Formula & Space group & Case & Method & Remark & Result & measured \\
\hline
Pca2₁ ZrO$_{2}$ with 12.5% Al on cation sites and compensating vacancies on 3.12% of O sites, dopants filling adjacent cation planes perpendicular to the b axis in turn & - & Zr$_{28}$Al$_{4}$O$_{62}$ periodic cell, no epitaxial constraint, relaxed lattice & PBEsol & not checked against measurements; the polar phase is strongly distorted & lattice constant a 5.207 Å; lattice constant b 5.012 Å; lattice constant c 5.056 Å & - \\
B3-type Al$_{0.75}$Sc$_{0.25}$N with Gd at 8.33% cation-site occupancy & - & zero pressure, one Al$_{32}$Sc$_{12}$Gd$_{4}$N$_{48}$ SQS & LDA & not checked against measurements & lattice constant a 4.529 Å & - \\
polar orthorhombic Hf$_{0.5}$Zr$_{0.5}$O$_{2}$ (space group 29) with cation-site Ca at 6.25% and compensating O vacancies on 3.12% of the O sublattice & - & (001) film, biaxial strain ε = +2%, one quasi-random cation arrangement in a Hf$_{15}$Zr$_{15}$Ca$_{2}$O$_{62}$ cell & LDA & not checked against measurements & lattice constant a 5.305 Å; lattice constant b 5.102 Å; lattice constant c 4.987 Å & - \\
cubic rocksalt (B1) Al$_{0.67}$Sc$_{0.33}$N doped with titanium on 18.8% of the cation sites, charge-balanced by vacancies on 6.25% of the cation sites & - & zero pressure, one Al$_{20}$Sc$_{16}$Ti$_{9}$N$_{48}$ SQS & r²SCAN & not checked against measurements & lattice constant a 4.263 Å & - \\
wurtzite GaN with Zn on 2.08% of the cation sites and O on 2.08% of the anion sites & - & zero pressure, one Ga$_{47}$ZnN$_{47}$O SQS & HSE06 & not checked against measurements & lattice constant a 3.187 Å; lattice constant c 5.180 Å & - \\
D023 Al3Zr & I4/mmm & - & r²SCAN & - & lattice constant a 4.002 Å; lattice constant c 17.224 Å & a = 4.006, c = 17.284 Å (diffraction) \\
O-deficient orthorhombic Pca2_1 Hf$_{0.5}$Zr$_{0.5}$O$_{2}$ with uncompensated vacancies on 3.12% of the O sites & - & zero pressure, one Hf$_{16}$Zr$_{16}$O$_{62}$ SQS & LDA & not checked against measurements & lattice constant a 5.195 Å; lattice constant b 4.998 Å; lattice constant c 4.992 Å & - \\
rutile TiO2 & - & (001) film strained 50% of the way to the lattice of SnO2, space group I-4, the ideal rutile cell's axes a ≤ b & r2SCAN+rVV10 & not checked against measurements; its symmetry isn't settled & lattice constant a 4.665 Å; lattice constant b 4.665 Å; lattice constant c 2.923 Å; volume per formula unit 31.82 Å³ & - \\
zinc blende AlN with Y on 41.7% of the cation sites & - & stress-free, one quasi-random Al28Y20N48 cell & r²SCAN & not checked against measurements & lattice constant a 4.727 Å & - \\
polar orthorhombic (Pca21) Hf0.5Zr0.5O2 with Ca on 3.12% of the cation sites and compensating vacancies on 1.56% of the O sites & - & (001) film at -2% biaxial strain, one quasi-random Zr16Hf15CaO63 cell & PBEsol & not checked against measurements & lattice constant a 5.140 Å; lattice constant b 4.938 Å; lattice constant c 5.148 Å & - \\
wurtzite-type AlN with indium substituted on 16.7% of the cation sites & - & (0001) film, biaxial strain ε = +2%, one quasi-random cation arrangement in an Al$_{40}$In$_{8}$N$_{48}$ cell & r2SCAN+rVV10 & not checked against measurements & lattice constant a 3.235 Å; lattice constant c 5.039 Å & - \\
polar orthorhombic Hf$_{0.5}$Zr$_{0.5}$O$_{2}$ (space group 29) with cation-site Zn at 3.12% and compensating O vacancies on 1.56% of the O sublattice & - & (111) film, biaxial strain ε = -2%, one quasi-random cation arrangement in a Zr$_{16}$Hf$_{15}$ZnO$_{63}$ cell & r²SCAN & not checked against measurements & lattice constant a 5.217 Å; lattice constant b 5.021 Å; lattice constant c 5.058 Å & - \\
B3-type GaN with Nd at 8.33% cation-site occupancy & - & zero pressure, one Ga$_{44}$Nd$_{4}$N$_{48}$ SQS & r2SCAN+rVV10 & not checked against measurements & lattice constant a 4.567 Å & - \\
polar orthorhombic Hf$_{0.5}$Zr$_{0.5}$O$_{2}$ (space group 29) with cation-site Sr at 3.12% and compensating O vacancies on 1.56% of the O sublattice & - & (111) film, biaxial strain ε = 0%, one quasi-random cation arrangement in a Zr$_{16}$Hf$_{15}$SrO$_{63}$ cell & PBEsol & not checked against measurements & lattice constant a 5.251 Å; lattice constant b 5.043 Å; lattice constant c 5.079 Å & - \\
B3-type GaN with La at 8.33% cation-site occupancy & - & zero pressure, one Ga$_{44}$La$_{4}$N$_{48}$ SQS & r2SCAN+rVV10 & not checked against measurements & lattice constant a 4.575 Å & - \\
(Mg, Ti) co-doped layered hexagonal AlN with 25% Mg and 25% Ti on the cation sites, layers held flat & - & zero pressure, one Al$_{24}$Mg$_{12}$Ti$_{12}$N$_{48}$ SQS & r2SCAN+rVV10 & not checked against measurements & lattice constant a 3.406 Å; lattice constant c 4.206 Å & - \\
wurtzite-type AlN with lutetium substituted on 8.33% of the cation sites & - & (0001) film, biaxial strain ε = 0%, one quasi-random cation arrangement in an Al$_{44}$Lu$_{4}$N$_{48}$ cell & PBEsol & not checked against measurements & lattice constant a 3.165 Å; lattice constant c 5.016 Å & - \\
wurtzite GaN with B on 2.08% of the cation sites & - & stress-free, one quasi-random Ga47BN48 cell & r²SCAN & not checked against measurements & lattice constant a 3.171 Å; lattice constant c 5.164 Å & - \\
BaTiO$_{3}$ crystallized in a perovskite lattice & - & biaxially strained (001) film, ε = +3%, Amm2 structure, pseudocubic axes a$_{pc}$ ≤ b$_{pc}$ & PBEsol & not checked against measurements & lattice constant a 4.110 Å; lattice constant b 4.110 Å; lattice constant c 3.885 Å; volume per formula unit 65.62 Å³; mean bond angle at the anions that join octahedra 169.8 degrees & - \\
B1-phase GaN with Ca occupying 4.17% and Si occupying 4.17% of cation sites & - & zero pressure, one Ga$_{44}$Ca$_{2}$Si$_{2}$N$_{48}$ SQS & LDA & not checked against measurements & lattice constant a 4.201 Å & - \\
wurtzite-type ZnO with beryllium substituted on 25% of the cation sites & - & (0001) film, biaxial strain ε = -2%, one quasi-random cation arrangement in a Zn$_{36}$Be$_{12}$O$_{48}$ cell & r2SCAN+rVV10 & not checked against measurements & lattice constant a 3.027 Å; lattice constant c 5.067 Å & - \\
MgO (rock salt) & - & stress-free, space group Fm-3m, pseudocubic axes a ≤ b ≤ c & PBEsol & - & lattice constant a 4.211 Å; lattice constant b 4.211 Å; lattice constant c 4.211 Å; volume per formula unit 18.66 Å³ & - \\
wurtzite-structure ZnO containing 4.17 at.% sodium and 4.17 at.% yttrium relative to total cations & - & zero pressure, one Zn$_{44}$Na$_{2}$Y$_{2}$O$_{48}$ SQS & r²SCAN & not checked against measurements & lattice constant a 3.277 Å; lattice constant c 5.215 Å & - \\
polar orthorhombic (Pca21) ZrO2 with Ca on 3.12% of the cation sites and compensating vacancies on 1.56% of the O sites & - & (111) film at +2% biaxial strain, one quasi-random Zr31CaO63 cell & r²SCAN & not checked against measurements & lattice constant a 5.334 Å; lattice constant b 5.118 Å; lattice constant c 5.146 Å & - \\